First-principles data

Cd2B5O9At·H2O in P1, wavelength: 1064 | crystal optics for second-harmonic generation (r2SCAN's bands, shifted to HSE06's gap) | walk-off angle along the optimal phase-matching direction at 1064 nm: 1.0 degrees | Δn(1064 nm): 0.045 | shortest wavelength generated by phase-matched frequency doubling: 474 nm
K1 O5 Si1 Ta1 in Cm | PBE0 | atomic volume: 14 Å³/atom
Cs2Ni3Se4 in Fmmm | r2SCAN meta-GGA | atomic volume: 27 Å³/atom
α-GeSe in Pnma | vdW-DF-cx | atomic volume: 23 Å³/atom; vs measured: volume 22.91 Å³/atom (diffraction)
H5 K3 O14 P4 in C2/c | the Bethe-Salpeter equation (on r2SCAN's bands) | total oscillator strength of the lowest bright exciton: 0.35 per nm³ | energy of the lowest singlet exciton relative to the lowest triplet: 188.6 meV | oscillator strength of the first bright exciton along its strongest polarization direction: 1.1 per nm³ | BSE-calculated electron–hole binding energy of the lowest-lying spin-singlet exciton: 1.313 eV | first bright exciton energy above S1: 377 meV | energy of the first non-dark singlet exciton relative to the lowest singlet: 0.000 meV
I2 Pt2 Te1 in I-4m2 | r2SCAN+D4 | atomic volume: 31 Å³/atom
Zn4SI6 in R3 | r2SCAN+rVV10 | atomic volume: 32 Å³/atom
Al2Si2O7 in P-31m | HSE06 hybrid DFT (remark: without LO-TO splitting) | maximum zone-center phonon frequency (no LO-TO splitting): 1210 cm^-1